Task: estimate the PET-OMat-S (machine-learned potential) result for MgS₄Se₄Zn₇ (P3m1, #156).
Answer: B0 60 GPa

Q: What does HSEsol give for a nanosheet of FTl?
A: The VBM depth below vacuum is 6.52 eV.

Q: What does r²SCAN give for Al₃As₂P (P3̄m1, #164)?
A: The crystal density is 4.153 g/cm3, the mean nearest-neighbour distance is 2.574 angstrom, the unit-cell parameter a is 3.653 angstrom, the unit-cell parameter c is 9.057 angstrom and the ⟨d⟩ from the Al site to its 6 NNs is 2.594 angstrom.

Task: estimate the r2SCAN+D3(BJ) result for As₂S₃ (Pnma, #62).
Answer: effective mass of electrons 0.36 mₑ

Task: estimate the r2SCAN+rVV10 result for Ag₂Br₆W (R3̄, #148).
Answer: crystal density 6.074 g/cm3, mean nearest-neighbour distance 2.573 angstrom, unit-cell parameter a 6.907 angstrom, unit-cell parameter c 17.45 angstrom and ⟨d⟩ from the W site to its 6 NNs 2.521 angstrom

Q: What does HSEsol give for AgCrPd₂ (P4/mmm, #123) (under 16 GPa)?
A: The theoretical electronic band gap is 0.00 eV.

Q: What does TASK give for Al₇As₃P₄ (R3m, #160)?
A: The theoretical minimum vertical band gap is 3.138 eV.

Task: estimate the HSE06 result for Cu₅MgS₅Se (P3m1, #156) (biaxially strained by +1.5% in the (0001) plane, cell otherwise fixed).
Answer: N(E) within ~0.4 eV of EF 0.533 states/eV per atom

Task: estimate the r2SCAN+rVV10 result for Ti4SnC2Se (P-6m2).
Answer: N(E) within ~0.2 eV of EF 0.431 states/eV per atom

Task: estimate the HSE06 result for NaBrF2 (R-3m) (at 10 GPa).
Answer: theoretical minimum vertical band gap 2.576 eV and hole effective mass mh* harmonically averaged over directions 0.864 mₑ

Task: estimate the LDA result for LiRhTlV (F4̄3m, #216) (using the LiTaRhTl cell parameters) (remark: doubtful: the gap is so narrow that the bands may be inverted).
Answer: effective mass of electrons 0.58 mₑ

In the lab, unstrained CW (P-6m2) shows a band gap of 0 eV (a metal, no gap).
Task: estimate the LDA result for α-CW (-0.75% (112̄0) biaxial strain).
Answer: theoretical electronic band gap 0.00 eV

Task: estimate the PBEsol result for Ba2NiAl (R3m).
Answer: volume 34.7 Å^3/atom

Q: What does PBEsol give for AlPRb (C2/m, #12) ([010] axis strained uniaxially by +1.6%)?
A: The volume is 25.4 Å^3/atom.

Task: estimate the r²SCAN result for Au₂BiNi₆SbSn₄ (P1, #1).
Answer: volume 17.6 Å^3/atom

Measurements on unstrained C6H16CoN10O8 (P-1) find a volume of 8.76 Å³/atom (193 K, diffraction).
Q: What does HSE06+D3 give for C₆H₁₆CoN₁₀O₈ (P1̄, #2) (+2.4% (001) biaxial strain)?
A: The volume is 8.8 Å^3/atom.

Task: estimate the r²SCAN result for MgPd5Sn (P4/mmm).
Answer: volume 16.9 Å^3/atom

Task: estimate the vdW-DF2 result for Ga₂SnTe (I4̄2d, #122) ([100] axis strained uniaxially by -1.5%).
Answer: E(ε) − E(0) 0.734 meV per atom and applied uniaxial stress (σ > 0 for tension) -0.412 GPa

Task: estimate the HSE06+D3(BJ) result for MgCd2ZnO4 (Pmm2).
Answer: theoretical minimum vertical band gap 1.999 eV

Task: estimate the HSE06+D3(BJ) result for C₄₈H₂₀Cl₄ (P1̄, #2) (under 4 GPa).
Answer: theoretical minimum vertical band gap 2.640 eV

Task: estimate the WC result for Au₇Co (Fm3̄m, #225) (remark: not the ground state; doubtful).
Answer: net magnetization 0.22 μB per atom

Q: What does PBEsol give for Fe2WCSn (P4/mmm) (-2% biaxial strain in the (001) plane)?
A: The volume is 12.3 Å^3/atom.

Task: estimate the LDA result for LaMgGa4 (P6/mmm) (remark: doubtful).
Answer: N(E) within ~0.2 eV of EF 0.399 states/eV per atom

Task: estimate the GFN1-xTB (tight binding) result for NbW3S7Se (P3m1).
Answer: N(E) within ~0.4 eV of EF 0.319 states/eV per atom

Task: estimate the LDA result for Fe₂Si₂U (I4/mmm, #139) (+2.25% (001) biaxial strain) (remark: doubtful).
Answer: E(ε) − E(0) 17.85 meV per atom and mean biaxial stress (tension positive) 9.091 GPa

Task: estimate the PBEsol result for GeHgTe (C2/m, #12).
Answer: crystal density 7.708 g/cm3, mean nearest-neighbour distance 2.834 angstrom, b-axis lattice constant 4.077 angstrom, unit-cell parameter c 4.306 angstrom, interaxial angle β in the conventional cell 90.08 degrees and ⟨d⟩ from the Te site to its 5 NNs 2.932 angstrom

Q: What does AM05 give for GaIn₄P₅ (I4̄, #82)?
A: The hole effective mass mh* harmonically averaged over directions is 0.139 mₑ.

Task: estimate the SCAN result for M'-LuO₄Ta (P2/c, #13) (+1.5% (010) biaxial strain).
Answer: theoretical minimum vertical band gap 4.729 eV

Q: What does PET-MAD-S 1.6 (machine-learned potential) give for Sr3Li2Zn2As4 (P-3m1)?
A: The ΔEf is -1.03 eV atom⁻¹.

Task: estimate the LDA result for GaInSe₂ (Fd3̄m, #227).
Answer: N(E) within ~0.4 eV of EF 0.323 states/eV per atom

In experiments on U3Si (I4/mcm), the formation enthalpy is -100 kJ/mol, or -0.27 eV/atom (fluorine bomb calorimetry).
Q: What does r2SCAN+SOC give for U3Si (I4/mcm)?
A: The ΔEf is -0.26 eV atom⁻¹.

Q: What does rSCAN give for TlCdCrBr6 (P312) (on the lattice of TlCdCrCl6)?
A: The maximum atom-resolved spin moment is 2.797 Bohr magnetons.